Simulation summary

We ran HSEsol on ordered ZrSe₀.₂₅S₀.₇₅ (space group I4mm) and found that its calculated energy gap is 0.00 eV.
We ran PBEsol on beta-tungsten diphosphide (100) (7.9 Å slab) and found that its calculated energy gap is 0.00 eV. When bulk WP2 (Cmc21) is measured, the band gap is 0 eV (a metal, no gap).
We ran r²SCAN+SOC on Ca₄Sb₂N (100) (space group I4/mmm) (11.8 Å slab) and found that its calculated energy gap is 0.00 eV.
When ordered CdSe₀.₈Te₀.₂ (100) (space group I4̄) (19.5 Å slab) is calculated with HSE03, the calculated energy gap is 1.20 eV. In the lab, CdSe0.8Te0.2 (alloy, P63mc) shows a band gap of 1.56 eV (film, optical absorption).
When the (0001) surface of hexagonal YH3O3 (space group P63/m) (7.0 Å film) is calculated with r²SCAN, the calculated energy gap is 4.68 eV.
We ran rVV10 on Sc₃Cu (010) (space group Immm) (9.5 Å slab) and found that its calculated energy gap is 0.00 eV.
When CuNi₃Al₆ (space group Amm2) is calculated with HISS, the calculated energy gap is 0.00 eV.
We ran r²SCAN on LaSO (110) (space group Cmce) (10.7 Å slab) and found that its calculated energy gap is 2.21 eV. Measurements on LaSO (Cmce) find an optical gap of 2.56 eV (the onset of absorption within the sulphur pairs, at an unstated temperature, by diffuse reflectance, on a powder).
When the (001) surface of Ta4NbC4 (space group I4/m) (4.4 Å film) is calculated with LDA, the calculated energy gap is 0.00 eV.
When Ba2ZnSn (space group P21/m) is calculated with r²SCAN+SOC, the calculated energy gap is 0.00 eV.
We ran HSE06 on CrAl (space group Imma) and found that its calculated energy gap is 0.00 eV.
We ran HISS on a sheet of MnPdO4 (space group C2/m) (1 layer) (remark: not the ground state) and found that its calculated energy gap is 3.99 eV.
When the (100) surface of Sr2In2O5 (space group C2/m) (14.4 Å film) is calculated with HSE06, the calculated energy gap is 2.64 eV.
When Nb₇Rh₆ (101̄1) (space group R3̄m) (4.4 Å slab) is calculated with HSE06, the calculated energy gap is 0.00 eV.
When a two-dimensional structure of antimony triselenide (Sb₂Se₃) is calculated with r²SCAN+D4, the calculated energy gap is 1.00 eV.
We ran r²SCAN on CaMnIrGe₂ (100) (space group I4̄m2) (8.0 Å slab) and found that its calculated energy gap is 0.00 eV.
When the (100) surface of La2AuCu (space group Pmn21) (9.3 Å film) is calculated with r²SCAN, the calculated energy gap is 0.00 eV.
When the (001) face of potassium tetrachloroaurate(III) (KAuCl₄) (space group P2₁/c) (6.0 Å slab) is calculated with HSE03, the calculated energy gap is 2.67 eV.
We ran HISS+SOC on a two-dimensional structure of ordered MoSe₁.₅Te₀.₅ (space group C2/m) (thickness of 2 layers) and found that its calculated energy gap is 1.62 eV. Measurements on MoSe1.5Te0.5 (alloy, P63/mmc) find an optical gap of 1.42 eV (1 layer, photoluminescence peak).
We ran HSE06 on KTlAu₂Te₂ (space group P3̄m1) and found that its calculated energy gap is 0.00 eV.
When V2Fe4Ni5Pt (space group I4mm) is calculated with PBEsol, the calculated energy gap is 0.00 eV.
When RhNi₄ (100) (space group I4/m) (8.4 Å slab) is calculated with PBEsol+DMFT, the calculated energy gap is 0.00 eV.
We ran HSE06 on Sc₃Ta₂NbC₆ (010) (space group C2/m) (14.3 Å slab) and found that its calculated energy gap is 0.00 eV.
When a two-dimensional structure of ordered Zr₀.₇₅Ti₀.₂₅Te₂ (space group R3̄m) (thickness of 3 layers) is calculated with HSE12s, the calculated energy gap is 0.00 eV.
When the (001) surface of Nb2Sn (space group I4/mmm) (18.1 Å film) is calculated with HISS, the calculated energy gap is 0.00 eV.
When Hf₄SnC₂Se (112̄0) (space group P6̄m2) (5.0 Å slab) is calculated with HSE06, the calculated energy gap is 0.00 eV.
When a sheet of PdSnSe3 (space group P21/m) (2 layers) is calculated with HSE12s, the calculated energy gap is 0.00 eV.
We ran PBEsol on Ba₂SrGa (110) (space group P4/mmm) (5.8 Å slab) and found that its calculated energy gap is 0.00 eV.
We ran HISS on NbWO₄ (space group I4₁md) and found that its calculated energy gap is 0.00 eV.
We ran HSE06 on MgZn₃Cd₂S₄Se₂ (space group P1) and found that its calculated energy gap is 2.75 eV.
We ran HSE12 on InSn (space group P6̄m2) and found that its calculated energy gap is 0.00 eV. Experimentally, InSn (phase not stated) has a band gap of 0 eV (a metal, no gap).
When the (10-10) surface of NbPdSi (space group P-62m) (14.8 Å film) is calculated with PBEsol, the calculated energy gap is 0.00 eV.